Computed values

According to r2SCAN, the (01-12) surface of ScAlCO [R-3m] has a γ_surf of 1.60 J/m^2. According to r2SCAN, a TaTmSr2O6(10-1) slab [P2_1/c, No. 14] has a γ_surf of 1.34 J/m^2. According to r2SCANh, SnAlAgS4 [P4_322, No. 95] has a formation energy from the elements of -0.73 eV per atom. According to HSE06, Zn7SrO8 [P3m1, No. 156] has a V/N of 12.9 Å3/atom. According to r2SCAN, BiHgTi6 [Pm-3, No. 200] has a largest atomic magnetic moment of 0.52 Bohr magnetons, a spontaneous magnetization of 0.00 T, an absolute DOS spin polarization at E_F of 0.00 % and a magnetic energy difference ΔE = E_other − E_FM (lowest-energy other order) of -11 meV per magnetic atom. When SnS2 (P63mc) is measured, the band gap is 2.22 eV (4-layer polytype, optical absorption). At the vdW-DF-cx level, 4H-SnS2 [P63mc] shows a theoretical bandgap of 1.09 eV. At the r2SCAN+rVV10 level, the (111) surface of ZrP2 [Pnma] shows a work function of 4.32 eV. According to r2SCAN, a Zn4CuPt3(101) slab [I4/mmm, No. 139] has a γ_surf of 1.62 J/m^2.